First-principles data

We ran r2SCAN+D3(BJ) on C2HgN2 (I-42d) and found that its a-axis length is 9.588 Å, its lattice parameter c is 8.715 Å, its density ρ is 4.189 g/cc, its mean nearest-neighbour (NN) spacing is 1.330 Å, its smallest first-neighbour distance of mercury is 2.029 Å and its longest Hg bond length in the first coordination shell is 2.029 Å. When C2HgN2 (I-42d) is measured, a = 9.71, c = 8.94 Å (F1_1 type) and the density is 3.996 g/cm³ (tetragonal, 298 K).

We ran DFT (r2SCAN) on tetragonal Cs2CaH2F2 (I4/mmm) (at 1 GPa) and found that its a-axis length is 4.495 Å, its lattice parameter c is 15.08 Å, its density ρ is 3.770 g/cc, its mean nearest-neighbour (NN) spacing is 2.487 Å, its smallest first-neighbour distance of calcium is 2.248 Å and its longest Ca bond length in the first coordination shell is 2.281 Å.

We ran hybrid DFT (HSE06) on rhombohedral CdZnIn4O8 (R3m) (-0.8% biaxial strain in the (0001) plane) and found that its a-axis length is 6.396 Å, its lattice parameter c is 15.56 Å, its density ρ is 6.914 g/cc, its mean nearest-neighbour (NN) spacing is 2.110 Å, its smallest first-neighbour distance of indium is 2.087 Å and its longest In bond length in the first coordination shell is 2.207 Å.

When tetragonal VCo3Zn2 (P4/mmm) is calculated with DFT (PBEsol), the a-axis length is 2.862 Å, the lattice parameter c is 8.286 Å, the density ρ is 8.770 g/cc and the mean nearest-neighbour (NN) spacing is 2.424 Å.

When orthorhombic CoPtSi2 (Pmn21) is calculated with DFT (r2SCAN), the a-axis length is 3.427 Å, the unit-cell edge length b is 5.261 Å, the lattice parameter c is 5.907 Å, the density ρ is 9.672 g/cc and the mean nearest-neighbour (NN) spacing is 2.321 Å.

We ran HSE06+D3 on SbNS2Cl6 (Immm) (at 2 GPa) and found that its a-axis length is 6.875 Å, its unit-cell edge length b is 7.738 Å, its lattice parameter c is 8.955 Å, its density ρ is 2.876 g/cc, its mean nearest-neighbour (NN) spacing is 2.097 Å and its smallest first-neighbour distance of sulfur is 1.473 Å. Measurements on SbNS2Cl6 (Immm) find a = 7.07, b = 7.976, c = 9.299 Å (diffraction, on the paper's own axes).

We ran DFT (r2SCAN) on Ga2Al4N3As3 (Pmm2) and found that its a-axis length is 3.590 Å, its unit-cell edge length b is 3.614 Å, its lattice parameter c is 14.50 Å, its density ρ is 4.537 g/cc and its mean nearest-neighbour (NN) spacing is 2.119 Å.

When GaAl2PAs2 (P3m1) (at 1 GPa) is calculated with DFT (r2SCAN), the a-axis length is 3.947 Å, the lattice parameter c is 9.662 Å, the density ρ is 3.878 g/cc, the mean nearest-neighbour (NN) spacing is 2.402 Å, the smallest first-neighbour distance of gallium is 2.429 Å and the longest Ga bond length in the first coordination shell is 2.440 Å.

We ran hybrid DFT (HSE06) on HgZn5S4Te2 (Cm) and found that its a-axis length is 15.05 Å, its unit-cell edge length b is 4.070 Å, its lattice parameter c is 9.675 Å, its density ρ is 5.305 g/cc, its mean nearest-neighbour (NN) spacing is 2.425 Å and its conventional unit-cell parameter β is 105.8 deg.

When Nb2Pd3 (Immm) (-1.5% uniaxial strain along [010]) is calculated with DFT (r2SCAN), the a-axis length is 2.805 Å, the unit-cell edge length b is 3.937 Å, the lattice parameter c is 14.31 Å, the density ρ is 10.61 g/cc, the mean nearest-neighbour (NN) spacing is 2.772 Å and the smallest first-neighbour distance of niobium is 2.763 Å.

When half-Heusler NaCdAs is calculated with DFT (r2SCAN), the a-axis length is 6.544 Å, the density ρ is 4.985 g/cc and the mean nearest-neighbour (NN) spacing is 2.834 Å.

When KCdCl2Br (P4/mmm) is calculated with hybrid DFT (HSE06), the a-axis length is 5.206 Å, the lattice parameter c is 5.540 Å, the density ρ is 3.344 g/cc and the mean nearest-neighbour (NN) spacing is 2.852 Å.

We ran DFT (r2SCAN) on ZrGaAl2 (I4/mmm) and found that its a-axis length is 3.911 Å, its lattice parameter c is 9.128 Å, its density ρ is 5.112 g/cc and its mean nearest-neighbour (NN) spacing is 2.766 Å.

When tetragonal MgInAlSe4 (I-4) is calculated with DFT (r2SCAN), the a-axis length is 5.929 Å, the lattice parameter c is 10.94 Å, the density ρ is 4.160 g/cc, the mean nearest-neighbour (NN) spacing is 2.453 Å and the mean Se–neighbor distance (3 nearest neighbors) is 2.528 Å.

We ran DFT (r2SCAN) on trigonal InAl2N3 (P-3m1) and found that its a-axis length is 3.001 Å, its lattice parameter c is 7.454 Å, its density ρ is 6.020 g/cc, its mean nearest-neighbour (NN) spacing is 2.096 Å, its smallest first-neighbour distance of indium is 2.268 Å and its longest In bond length in the first coordination shell is 2.268 Å.

When wurtzite H4NF (at 9 GPa) is calculated with hybrid DFT (HSE06), the a-axis length is 4.417 Å, the lattice parameter c is 5.415 Å, the density ρ is 1.345 g/cc, the mean nearest-neighbour (NN) spacing is 1.116 Å, the smallest first-neighbour distance of nitrogen is 1.028 Å and the longest N bond length in the first coordination shell is 1.032 Å. When H4NF (solid, P63mc) at ambient pressure is measured, the density is 1.009 g/cm³ (298 K, hexagonal). When H4NF (wurtzite, P63mc) at ambient pressure is measured, a = 4.439, c = 7.165 Å (298 K).

We ran DFT (r2SCAN) on monoclinic Cd3PI3 (Pm) and found that its a-axis length is 7.382 Å, its unit-cell edge length b is 4.472 Å, its lattice parameter c is 7.777 Å, its density ρ is 4.844 g/cc, its mean nearest-neighbour (NN) spacing is 2.666 Å and its conventional unit-cell parameter β is 90.13 deg.

We ran DFT (r2SCAN) on GaAl3N3P (Amm2) (at 10 GPa) and found that its a-axis length is 3.237 Å, its unit-cell edge length b is 6.586 Å, its lattice parameter c is 9.029 Å, its density ρ is 3.859 g/cc, its mean nearest-neighbour (NN) spacing is 1.947 Å and its smallest first-neighbour distance of nitrogen is 1.901 Å.

We ran DFT (r2SCAN) on ilmenite-type MgGeO3 (R-3) and found that its a-axis length is 4.945 Å, its lattice parameter c is 13.73 Å, its density ρ is 4.967 g/cc, its mean nearest-neighbour (NN) spacing is 1.897 Å, its smallest first-neighbour distance of magnesium is 2.017 Å and its longest Mg bond length in the first coordination shell is 2.169 Å. In the lab, it shows a = 4.94, c = 13.76 Å (hexagonal, single crystal) and a density of 4.97 g/cm³ (ilmenite).

We ran DFT (r2SCAN) on zinc-blende gallium monoarsenide (F-43m) and found that its a-axis length is 5.667 Å, its density ρ is 5.279 g/cc, its mean nearest-neighbour (NN) spacing is 2.454 Å, its smallest first-neighbour distance of gallium is 2.454 Å and its longest Ga bond length in the first coordination shell is 2.454 Å. When GaAs (F-43m) is measured, a = 5.653 Å (zincblende, table headed low temperature) and the density is 5.3 g/cm³ (298 K).

When monoclinic Mg2Sc2MoWO8 (C2/m) (+0.75% uniaxial strain along [010]) is calculated with hybrid DFT (HSE06) (remark: not the ground state), the a-axis length is 10.56 Å, the unit-cell edge length b is 6.360 Å, the lattice parameter c is 5.833 Å, the density ρ is 5.541 g/cc, the mean nearest-neighbour (NN) spacing is 2.014 Å and the smallest first-neighbour distance of oxygen is 1.961 Å.

We ran hybrid DFT (HSE06) on orthorhombic K3Na6As2P (Immm) (-3% biaxial strain in the (010) plane) and found that its a-axis length is 5.017 Å, its unit-cell edge length b is 7.494 Å, its lattice parameter c is 15.04 Å, its density ρ is 2.561 g/cc, its mean nearest-neighbour (NN) spacing is 3.107 Å and its smallest first-neighbour distance of potassium is 3.116 Å.

We ran DFT (r2SCAN) on cubic Al4N3P (P-43m) (at 4 GPa) and found that its a-axis length is 4.614 Å, its density ρ is 3.059 g/cc, its mean nearest-neighbour (NN) spacing is 1.974 Å, its smallest first-neighbour distance of aluminum is 1.945 Å, its longest Al bond length in the first coordination shell is 2.178 Å and its relative volume variation is -2.312 %.

When orthorhombic NbCr2C2N (Amm2) is calculated with DFT (r2SCAN), the a-axis length is 2.694 Å, the unit-cell edge length b is 8.397 Å, the lattice parameter c is 4.869 Å, the density ρ is 7.084 g/cc, the mean nearest-neighbour (NN) spacing is 2.082 Å and the mean Nb–neighbor distance (6 nearest neighbors) is 2.187 Å.

We ran DFT (r2SCAN) on monoclinic CuPb2As3 (Cc) (-1.5% biaxial strain in the (010) plane) and found that its a-axis length is 7.304 Å, its unit-cell edge length b is 12.96 Å, its lattice parameter c is 7.279 Å, its density ρ is 7.210 g/cc, its mean nearest-neighbour (NN) spacing is 2.479 Å and its smallest first-neighbour distance of arsenic is 2.347 Å.

When orthorhombic In4GaAs5 (Imm2) (-3% uniaxial strain along [100]) is calculated with DFT (r2SCAN), the a-axis length is 4.128 Å, the unit-cell edge length b is 21.31 Å, the lattice parameter c is 6.109 Å, the density ρ is 5.585 g/cc, the mean nearest-neighbour (NN) spacing is 2.555 Å and the smallest first-neighbour distance of arsenic is 2.461 Å.

We ran DFT (r2SCAN) on tetragonal Zn5S2SeTe2 (I-4m2) and found that its a-axis length is 4.075 Å, its lattice parameter c is 28.41 Å, its density ρ is 5.105 g/cc and its mean nearest-neighbour (NN) spacing is 2.458 Å.

We ran hybrid DFT (HSE06) on delafossite LaCuO2 (+2% uniaxial strain along [11-20]) and found that its a-axis length is 3.837 Å, its lattice parameter c is 16.95 Å, its density ρ is 5.335 g/cc, its mean nearest-neighbour (NN) spacing is 1.963 Å, its smallest first-neighbour distance of lanthanum is 2.432 Å and its longest La bond length in the first coordination shell is 2.461 Å. Experiment gives unstrained LaCuO2 (delafossite, R-3m) a = 3.833, c = 17.092 Å.

We ran DFT (r2SCAN) on rhombohedral Sr2CuO2Br (R-3m) and found that its a-axis length is 4.050 Å, its lattice parameter c is 28.37 Å, its density ρ is 4.335 g/cc and its mean nearest-neighbour (NN) spacing is 2.254 Å. Experimentally, it has a = 4.024, c = 28.511 Å (diffraction).

We ran DFT (r2SCAN) on ZrTiSi2 (P21/m) and found that its a-axis length is 5.168 Å, its unit-cell edge length b is 3.713 Å, its lattice parameter c is 6.792 Å, its density ρ is 4.976 g/cc, its mean nearest-neighbour (NN) spacing is 2.540 Å and its conventional unit-cell parameter β is 91.22 deg.

We ran hybrid DFT (HSE06) on rhombohedral Ba2HgO3 (R-3m) and found that its a-axis length is 4.027 Å, its lattice parameter c is 29.12 Å, its density ρ is 6.372 g/cc and its mean nearest-neighbour (NN) spacing is 2.344 Å.

When cubic V3P (Pm-3n) is calculated with DFT (r2SCAN), the a-axis length is 4.599 Å, the density ρ is 6.273 g/cc and the mean nearest-neighbour (NN) spacing is 2.368 Å.